Calculated properties

With r2SCAN+rVV10, we obtain for Al$_3$PAs$_2$ (No. 44) a polycrystalline longitudinal sound velocity of 6.613 km s⁻¹, a speed of sound (shear waves, polycrystal) of 3.762 km s⁻¹ and a θ$_D$ from the mean sound velocity of 444.8 K.

Calculations on Sn$_2$K$_2$Si$_2$O$_7$ (No. 164) with SevenNet-0 (machine-learned potential) (remark: without LO-TO splitting) yield a highest-frequency Γ mode without LO–TO splitting of 941 1/cm.

Calculations on InCuFeMo (No. 99) with DFT-PBEsol yield a formation energy per atom of 0.35 eV/atom.

Calculations on Ta$_2$Ni$_2$Mg$_2$O$_9$ (No. 165) with PBE+U yield a formation energy per atom of -2.75 eV/atom.

With DFT (LDA), we obtain for Ga$_2$InScO$_6$ (No. 146) ((0001) biaxial strain, ε = -1.5%) a CBM effective mass of 0.32 m0.

Calculations on Mg$_2$GeO$_4$ (magnesium orthogermanate) (No. 164) (uniaxial strain ε = +0.8% along [11$\bar{2}$0]) with DFT-r2SCAN yield a mean atomic volume of 11.0 Å3/atom. As measured, unstrained Mg2GeO4 (Fd-3m) has a volume of 10.01 Å³/atom (diffraction).

Calculations on GeSi$_7$ (No. 160) (-2.25% equibiaxial strain in (0001), other strain components zero) with MACE-MPA-0 (machine-learned potential) yield a strain-induced change in total energy of 14.64 meV atom⁻¹ and a direction-averaged in-plane stress σ$_{ip}$ (positive for tension) of -5.281 GPa.

With PW91, we obtain for AlGaBN$_3$ (No. 156) (4.5 GPa) a theoretical minimum direct band gap of 3.415 eV.

With r2SCAN+D3(BJ), we obtain for W3NbSe2Te6 (Pm) a N(E) within ~0.4 eV of E$_F$ of 0.295 states/eV per atom.

With DFT-PBE, we obtain for Hf$_2$ZrBa$_3$O$_9$ (No. 65) a mean atomic volume of 15.0 Å3/atom.

Calculations on AlTaO$_4$ (aluminum orthotantalate) (No. 12) ((001) biaxial strain, ε = -1.2%) with DFT-PBE yield a hole eff. mass (directional harmonic avg.) of 2.738 m0, a strain-induced change in total energy of 4.155 meV atom⁻¹ and a direction-averaged in-plane stress σ$_{ip}$ (positive for tension) of -4.737 GPa.

Calculations on Ti3TaSi8 (Cm) (+2.4% uniaxial strain along [010]) with SevenNet-l3i5 (machine-learned potential) yield a mean atomic volume of 14.7 Å3/atom.

Calculations on Zr$_2$HfBa$_3$O$_9$ (No. 65) ((001) biaxial strain, ε = -3%) with DFT-PBEsol yield a mean atomic volume of 14.0 Å3/atom.

Calculations on MnCaSSe (No. 8) (uniaxial strain ε = +1.6% along [100]) with DFT-PBEsol yield a total magnetic moment per atom of 0.00 μB/atom.

With PBEsol+D3, we obtain for Na3As-type trirubidium arsenide (No. 194) ((0001) biaxial strain, ε = +2%) (remark: doubtful) a N(E) within ~0.2 eV of E$_F$ of 0.079 states/eV per atom.

Calculations on L12 CuAu$_3$ (under uniaxial strain of +2% in the [001] direction, other dimensions fixed) with DFT-PBEsol (remark: doubtful) yield a N(E) within ~0.2 eV of E$_F$ of 0.323 states/eV per atom.

Calculations on vacancy-ordered double perovskite rubidium hexachloropalladate(IV) with GW (G₀W₀@PBE) yield a theoretical minimum direct band gap of 3.602 eV.

With SevenNet-l3i5 (machine-learned potential), we obtain for Zr$_2$LaKO$_6$ (No. 121) ((001) biaxial strain, ε = +2.4%) a mean atomic volume of 14.8 Å3/atom.

With DFT-PBE, we obtain for InAuS (Cmme) (remark: doubtful) a lattice parameter along the a axis of 6.211 angstrom, a unit-cell edge length c of 5.813 angstrom and a mean distance between the sulfur site and the 2 closest atoms of 2.327 angstrom.

With PET-OMAD-S+D3(BJ) (machine-learned potential), we obtain for Li$_2$CuF$_3$ (No. 71) (4.5 GPa) a mean atomic volume of 8.5 Å3/atom.

With DFT-PBE, we obtain for InPt$_5$P (No. 123) ((001) biaxial strain, ε = +1.5%) a N(E) within ~0.2 eV of E$_F$ of 0.164 states/eV per atom.

Calculations on ZrSe2 (Pca21) (at 7.5 GPa) with LAK yield a theoretical band gap E$_g$ of 0.88 eV. Measurements on ZrSe2 (phase not stated) at ambient pressure find a band gap of 1.2 eV (single crystal, 298 K, indirect, E perpendicular to c, optical transmission).

Calculations on a free-standing 2D crystal of MoWSe$_4$ (biaxially strained in plane by +1%) with DFT-PBE yield an electron affinity (EA) of 3.89 eV.

With DFT-PBEsol, we obtain for VTi$_5$O$_{10}$ (No. 38) ((001) biaxial strain, ε = +2%) a maximum distance from V to its first-shell neighbors of 2.130 angstrom and a (001) out-of-plane strain of -2.952 %.

Calculations on 1T-hafnium(IV) sulfide (-3.6% equibiaxial strain in (0001), other strain components zero) with PBE+D3(BJ) yield a static dielectric constant κ of 34.1. In experiments on unstrained HfS2 (CdI2 type, P-3m1), the static permittivity is 23.1 (in the basal plane, 298 K, from oscillator fit to reflectance, infrared reflectance).

With PET-OMAD-S (machine-learned potential), we obtain for Ta$_2$NbV$_2$C$_5$ (No. 44) a mean atomic volume of 10.1 Å3/atom.

With EAM (force field), we obtain for WCoCuAl (Pmm2) (remark: doubtful: it relaxed to a cell whose proportions differ from the given one's by over 8%) a lowest optical phonon frequency at Γ (imaginary shown as negative) of 131.9 1/cm.

Calculations on RuO$_4$ (ruthenium tetraoxide) (No. 15) with rev-vdW-DF2 yield a mean atomic volume of 15.3 Å3/atom.

Calculations on a sheet of HfWS2Se2 with MS2 yield a N(E) within ~0.2 eV of E$_F$ of 0.566 states/eV per atom.

Calculations on Cr3Si-type Ta$_3$Si with DFT-PBEsol yield a mean atomic volume of 16.3 Å3/atom.

With DFT-PBEsol, we obtain for In$_2$GeHfO$_7$ (No. 8) a theoretical band gap E$_g$ of 2.52 eV.

With DFT-PBE, we obtain for zinc-blende aluminum monophosphide a theoretical band gap E$_g$ of 1.63 eV. Measurements on AlP (F-43m) find a band gap of 2.45 eV (300 K, indirect absorption edge).